With HISS, we obtain for UAsS (space group I4/mmm) a maximum local spin moment of 2.405 Bohr magnetons. As measured, UAsS (P4/nmm) has an ordered moment of 1.24 μB (for U, 4 K, neutron powder diffraction).
With r²SCAN-L, we obtain for Mg2MnPN4 (space group Fmm2, #42) a maximum local spin moment of 3.462 Bohr magnetons.
With r²SCAN, we obtain for CoSnF6 (space group I4/m) (spins alternating (110) planes) a maximum local spin moment of 2.702 Bohr magnetons.
With HSE12, we obtain for CoPtMn2 intermetallic (space group I-4m2, #119) a maximum local spin moment of 4.285 Bohr magnetons.